Calculated properties

GdCuPbSe3 in Pnma; PBE+U; net moment 1.17 μB/atom
Mn3Fe3Sn2 in P-6m2, #187; DFT-r2SCAN; net moment 1.92 μB/atom
CuInF4 in Cmmm, +3.6% shear strain between [010] and [100]; PBE+U; net moment 0.02 μB/atom
rhodochrosite (MnCO3) in R-3c, #167, under biaxial strain of +2% in the (10-10) plane; DFT-PBEsol; net moment 0.00 μB/atom
Fe8Co7Ni in P4/mmm, #123, +1% (001) biaxial strain, out-of-plane dimension fixed; DFT-PBE; net moment 2.25 μB/atom
FeCoPtNi in Pmmm, +2.4% biaxial strain in the (010) plane; DFT (LDA); net moment 1.37 μB/atom; vs measured: unstrained Fe0.25Co0.25Ni0.25Pt0.25 (alloy, Fm-3m): saturation moment per atom = 1.456 μB (50 K, isothermal magnetization curve)
La2FeVS6 in Fm-3m, #225; RPBE; net moment 0.38 μB/atom
MnZn3 in P6_3/mmc, #194; DFT-PBEsol; net moment 0.73 μB/atom
BaSrRu2O6 in P4/mmm, #123, under biaxial strain of -0.5% in the (100) plane; DFT-PBEsol (remark: doubtful); net moment 0.34 μB/atom
α′-CoFe; DFT-PBE; net moment 2.25 μB/atom; vs measured: saturation moment per atom = 2.5 μB (ordered CsCl type, 298 K, atomically ordered, approximate value)
Co5Ni3SiGe3 in P3m1, #156; RPBE; net moment 0.11 μB/atom
VPtSSe3 in P3m1, #156; PBE+D3(BJ); net moment 0.21 μB/atom